Calculated properties

At the DFT-r2SCAN level, TlAsTe2 [R-3m, No. 166] (remark: without LO-TO splitting) shows a top zone-centre optical mode of 159 cm^-1.

At the DFT-r2SCAN level, ordered Zr0.875Ti0.125O2 [P1, No. 1] (remark: without LO-TO splitting) shows a top zone-centre optical mode of 741 cm^-1.

According to DFT-HSE06, cubic double perovskite BiNaRb2F6 (remark: without LO-TO splitting) has a top zone-centre optical mode of 474 cm^-1.

According to DFT-r2SCAN, TiNdNaO4 [P4/nmm, No. 129] (remark: without LO-TO splitting) has a top zone-centre optical mode of 905 cm^-1.

Experiment gives NbBiO4 (Pnna) a highest zone-centre phonon of 894 cm⁻¹ (powder, Raman scattering at room temperature). At the DFT-r2SCAN level, NbBiO4 [Pnna, No. 52] (remark: without LO-TO splitting) shows a top zone-centre optical mode of 882 cm^-1.

According to DFT-HSE06, Li4CN2F2 [C2/m, No. 12] (remark: without LO-TO splitting) has a top zone-centre optical mode of 2098 cm^-1.

In the lab, Ga2CdTe4 (I-4) shows a highest zone-centre phonon of 234 cm⁻¹ (Raman scattering). At the r2SCAN+rVV10 level, defect chalcopyrite Ga2CdTe4 (remark: without LO-TO splitting) shows a top zone-centre optical mode of 218 cm^-1.

According to DFT-r2SCAN, Ba4O5 [Pm, No. 6] (remark: without LO-TO splitting) has a top zone-centre optical mode of 927 cm^-1.